Q: What does LDA give for monoclinic C10Br8 in P21/c?
A: The hole mass (harmonic mean over directions) is 1.659 m_e.

Q: What does r²SCAN+D4 give for C16H8N2 in P-1 (at 3 GPa)?
A: The volume is 9 Å³/atom.
When C16H8N2 (P-1) at ambient pressure is measured, the volume is 10.38 Å³/atom (103 K, diffraction).

Task: estimate the r2SCAN result for tetragonal CdRuNi2C in P4/mmm.
Answer: bulk modulus 218 GPa

Task: estimate the PBEsol result for cubic TiO2 in Fm-3m.
Answer: shear modulus (Hill average) 87.77 GPa, Young's modulus (Hill average) 237.5 GPa, elastic constant C11 629.9 GPa, elastic constant C12 89.51 GPa and elastic constant C44 31.43 GPa
As measured, TiO2 (rutile, P42/mnm) has a shear modulus of 113.1 GPa. As measured, TiO2 (tetragonal) has a Young's modulus of 280 GPa.

Task: estimate the vdW-DF2 result for tetragonal RhPtAl2 in P4/mmm.
Answer: formation energy -0.9 eV/atom

Task: estimate the r2SCAN result for tetragonal CrZn3 in I4/mmm (without spin polarization).
Answer: volume 13 Å³/atom

Q: What does mBJ give for orthorhombic Cu2InGaTe4 in Fmm2?
A: The calculated band gap is 0.5 eV.
Experimentally, Cu2InGaTe4 (alloy, I-42d) has a band gap of 1.27 eV (film, optical absorption).

Task: estimate the PBEsol result for AgCuBr6 in P312.
Answer: formation energy -0.2 eV/atom

Task: estimate the vdW-DF-cx result for tetragonal KNi2S2 in I4/mmm.
Answer: density of states within about 0.2 eV of the Fermi level 1.157 states/eV per atom

Task: estimate the r2SCAN result for BaSrNb4O12 in P2/m (-2.4% biaxial strain in the (100) plane).
Answer: volume 13 Å³/atom

Q: What does AM05 give for YNi2 in Fd-3m?
A: The volume is 15 Å³/atom.
Measurements on YNi2 (Fd-3m) find a volume of 15.43 Å³/atom (diffraction).

Task: estimate the PET-OMAD-S (machine-learned potential) result for CuAl2-type Mo2B (+0.5% strain applied along the [001] axis).
Answer: volume 12 Å³/atom
Experimentally, unstrained Mo2B (I4/mcm) has a volume of 12.15 Å³/atom (diffraction).

Task: estimate the PBEsol result for Zn2Al in C2/c.
Answer: density of states within about 0.2 eV of the Fermi level 0.294 states/eV per atom

Q: What does PBEsol give for monoclinic Hf2Ti4NiSb in Pm (biaxial ε∥ = -0.8%, (100) plane)?
A: The volume is 17 Å³/atom.

Q: What does r2SCAN give for hexagonal ScPdGa in P-6m2 (remark: without LO-TO splitting)?
A: The highest zone-center phonon frequency is 229 cm-1.

Q: What does LDA give for tetragonal Ca3SnO5 in I4/mcm?
A: The calculated smallest direct gap is 1.275 eV.

Q: What does mBJ give for Co2BiAsS2 in P21 (on the lattice of Ir2BiAsS2)?
A: The hole mass (harmonic mean over directions) is 0.532 m_e.

Task: estimate the RPA@r²SCAN result for TiO in P-62m.
Answer: formation energy -2.7 eV/atom
As measured, TiO (cubic, Fm-3m) has a formation enthalpy of -519 kJ/mol, or -2.69 eV/atom (298 K).

Q: What does r2SCAN give for tetragonal Hf2GeSiO8 in I-4 (biaxial ε∥ = +0.5%, (001) plane)?
A: The lattice constant a is 4.803 Å, the lattice constant c is 10.41 Å, the density is 8.103 g/cm³, the mean distance to the nearest neighbour is 1.785 Å, the shortest distance from Si to its first shell of neighbours is 1.662 Å and the longest distance from Si to its first shell of neighbours is 1.662 Å.

Task: estimate the HSE06 result for cubic LaP2 in Fm-3m.
Answer: density of states within about 0.2 eV of the Fermi level 0.839 states/eV per atom and mean Fermi velocity 6.610 10⁵ m/s

Task: estimate the SG4 result for tetragonal TiAg in P4/mmm.
Answer: elastic Debye temperature 296.5 K

Q: What does evGW@r²SCAN give for orthorhombic Li8SnGeO8 in Amm2 ([010]–[001] shear strain: +1.5%)?
A: The calculated band gap is 6.8 eV.

Task: estimate the PBEsol result for monoclinic IrSbSe in P21/c.
Answer: formation energy -0.5 eV/atom

Task: estimate the MGGAC result for trigonal Ga4AlBAs6 in P3m1 (at the lattice parameters of Ga4AlBP6).
Answer: calculated band gap 1.0 eV

Task: estimate the LDA result for orthorhombic Zr3Ir2Cu in Cmmm.
Answer: density of states within about 0.2 eV of the Fermi level 0.672 states/eV per atom

Task: estimate the Stillinger-Weber (force field) result for rhombohedral CdHg2Zn2Se5 in R3m.
Answer: volume 26 Å³/atom

Q: What does LDA give for monoclinic ZrSe3 in P21/m (-0.8% strain applied along the [001] axis)?
A: The calculated band gap is 0.4 eV.
When unstrained ZrSe3 (ZrSe3 type, P21/m) is measured, the optical gap is 1.25 eV.

Q: What does rVV10 give for NbSn2Se6 in C2/m?
A: The density of states within about 0.2 eV of the Fermi level is 0.247 states/eV per atom.

Q: What does SOGGA give for La4Zn3 in R-3?
A: The density of states within about 0.4 eV of the Fermi level is 1.081 states/eV per atom.

Q: What does vdW-DF2 give for tetragonal CaRuFeP2 in I-4m2?
A: The formation energy is -0.7 eV/atom.

Q: What does PBEsol give for hexagonal Rh3Ni in P63/mmc (remark: doubtful)?
A: The density of states within about 0.2 eV of the Fermi level is 1.438 states/eV per atom and the largest spin moment on one atom is 0.869 μB.

Q: What does PBEsol give for SnHg2Cd3Se6 in C2?
A: The formation energy is -0.4 eV/atom.